r2SCAN predicts that monoclinic Al3 Cs1 Cu2 O6 [P2_1/m, no. 11] has a cell volume per atom of 14.0 A^3/atom.
r2SCAN+rVV10 predicts that orthorhombic Ge1 Na2 P2 Sn1 [Pmc2_1, no. 26] has a cell volume per atom of 23.2 A^3/atom.
r2SCAN gives monoclinic B4 Cs3 Na9 O12 [Cm, no. 8] a cell volume per atom of 14.0 A^3/atom.
r2SCAN predicts that tetragonal Be1 F4 Lu1 O4 P1 Zn1 [I-4m2, no. 119] has a cell volume per atom of 10.7 A^3/atom.
r2SCAN+rVV10 gives orthorhombic Al16 In16 Mo1 Sb31 [Cmm2, no. 35] a cell volume per atom of 31.4 A^3/atom.
r2SCAN+U gives rhombohedral Co1 O3 Rh1 [R3c, no. 161] a cell volume per atom of 10.1 A^3/atom.
r2SCAN+rVV10 predicts that tetragonal As3 Cs5 O10 [P4_12_12, no. 92] has a cell volume per atom of 20.4 A^3/atom.
Measurements on Mn(OH)2 (P-3m1) find a volume of 8.20 Å³/atom (300 K, diffraction). r2SCAN+U+rVV10 gives pyrochroite Mn(OH)2 a cell volume per atom of 8.8 A^3/atom.
PBEsol predicts that monoclinic Na1 P6 Pd3 [C2/c, no. 15] has a cell volume per atom of 16.7 A^3/atom.
PBEsol gives rhombohedral Cd3 Zr2 [R-3m, no. 166] a cell volume per atom of 20.8 A^3/atom.
r2SCAN+rVV10 predicts that monoclinic Cl15 K16 Na1 O8 Rb16 [P2, no. 3] has a cell volume per atom of 30.8 A^3/atom.
r2SCAN gives tetragonal Be1 F4 Zn1 [I4_1/amd, no. 141] a cell volume per atom of 9.9 A^3/atom.